Computed values

At the PET-MAD-S 1.6 (machine-learned potential) level, Cd6MgZnS6Se2 (space group Fmm2) shows an atomic volume of 25.0 A^3/atom.
According to r2SCAN+D4, C₈H₇BrO₂ (space group P1̄) has a calculated band gap of 2.62 eV.
According to GGA-PBEsol, Ga₅SeS₄ (space group Immm) has a lowest optical-branch frequency at the BZ center (negative for an imaginary mode) of 62.94 cm-1.
According to HSE, LaNi4Sb2 (space group R-3m) has an average DOS within approximately ±0.2 eV of the Fermi level of 0.454 states/eV per atom.
According to GGA-PBEsol, Rh7Zn (space group Fm-3m) has an average DOS within approximately ±0.2 eV of the Fermi level of 1.176 states/eV per atom, a VRH shear modulus G of 139.6 GPa, a Hill-averaged Young's modulus of 357.4 GPa, a C11 of 398.0 GPa, a C12 of 207.6 GPa and a C44 of 180.4 GPa.
According to MVS, SrO2 (space group I4/mmm) (at 6 GPa) (remark: doubtful) has a directional harmonic mean hole mass ⟨1/mh*⟩⁻¹ of 2.265 m₀.
According to HSE12s, W2GaC (space group R-3m) has an average DOS within approximately ±0.2 eV of the Fermi level of 0.647 states/eV per atom and an avg. Fermi velocity vF of 4.472 10⁵ m/s.
At the HSE06+D3 level, C₆F₄I₂ (space group P2₁/c) (under biaxial strain of +2% in the (001) plane) shows a calculated band gap of 3.98 eV.
At the TM level, Cr₇Ge (space group Pm3̄) shows a reflectance R at λ = 589 nm of 67.56 %, a real refractive index (589 nm) of 4.088, a 589 nm extinction coefficient of 4.951, a real refractive index (193 nm) of 1.163 and a 193 nm extinction coefficient of 2.469.
At the SevenNet-0 (machine-learned potential) level, NaCl-type plutonium monoantimonide (under biaxial strain of +0.75% in the (001) plane) shows an atomic volume of 31.0 A^3/atom. Experiment gives unstrained PuSb (Fm-3m) a volume of 30.39 Å³/atom (diffraction).
According to PET-MAD-S 1.6+D3(BJ) (machine-learned potential), In₅Ga₃Se₇S (space group P3m1) has a VRH shear modulus G of 17.03 GPa, a Hill-averaged Young's modulus of 43.22 GPa, a C11 of 79.22 GPa, a C12 of 25.20 GPa, a C13 of 11.48 GPa and a C33 of 42.91 GPa.
At the DD-r2SCANH level, MgB₂GeO₆ (space group R3̄) (shear strain of +3% between the [11̄00] and [0001] directions) shows a calculated band gap of 8.41 eV.
At the GGA-PBEsol level, Ca2Al3Ga5 (space group Amm2) (+1% biaxial strain in the (010) plane) shows an atomic volume of 20.4 A^3/atom.
At the r²SCAN level, niobium diarsenide (space group C2/m) (C2/m starting geometry) shows a unit cell dimension a of 9.371 Å, a length of lattice vector b of 3.415 Å, a unit cell dimension c of 7.835 Å, a density ρ of 7.386 g cm⁻³, a nearest-neighbor distance averaged over all atoms of 2.609 Å and a β (conventional cell) of 119.5 deg. In the lab, it shows a = 9.354, b = 3.381, c = 7.799 Å (on the paper's own axes) and a density of 7.41 g/cm³ (monoclinic).
At the HSE level, Cs₂PbF₂Br₄ (space group I4/mmm) shows a CBM effective mass of 0.60 m₀.
At the HSE06+D3 level, C₁₈H₁₆O₄S₂ (space group P2₁/c) (2 GPa) shows a longest O bond length in the first coordination shell of 1.416 Å and a volume change of -11.53 %.
At the r²SCAN level, Mg₂Mo₄NiRh₅ (space group I4/mmm) shows a unit cell dimension a of 3.936 Å, a unit cell dimension c of 22.32 Å, a density ρ of 9.658 g cm⁻³, a nearest-neighbor distance averaged over all atoms of 2.685 Å, a distance from nickel to the closest atom in its first coordination shell of 2.724 Å and a longest Ni bond length in the first coordination shell of 2.783 Å.
According to GGA-PBEsol, Nb₂Mo₂CN₃ (space group P3m1) (4.5 GPa) has a calculated band gap of 0.00 eV.
According to r2SCAN+rVV10, ZrTiSnSe₆ (space group P3m1) has an atomic volume of 24.8 A^3/atom.
According to vdW-DF-cx, TaNb₂Si₆ (space group I2₁2₁2₁) (I212121 atomic arrangement with 67% mixed pairs) (remark: doubtful: it includes the strain energy of another functional's geometry) has an E_f of -0.58 eV/atom.
At the GGA-PBEsol level, Ag₄IrCu₃ (space group C2/m) shows a calculated band gap of 0.00 eV.
At the SG4 level, Ca₂Ni₂O₅ (space group P4/mmm) ((110) biaxial strain, ε∥ = +3.6%, ε⊥ = 0) shows an average DOS within approximately ±0.2 eV of the Fermi level of 0.631 states/eV per atom, a strain energy per atom of 26.64 meV atom⁻¹ and a half-trace of the in-plane stress tensor (compression negative) of 10.35 GPa.
According to GGA-PBEsol, Ba4Pt2AuZn (space group P-6m2) has an atomic volume of 37.3 A^3/atom.
At the DFT-LDA level, CoAu2In (space group Pmmm) shows a magnetic moment per atom of 0.04 Bohr magnetons per atom.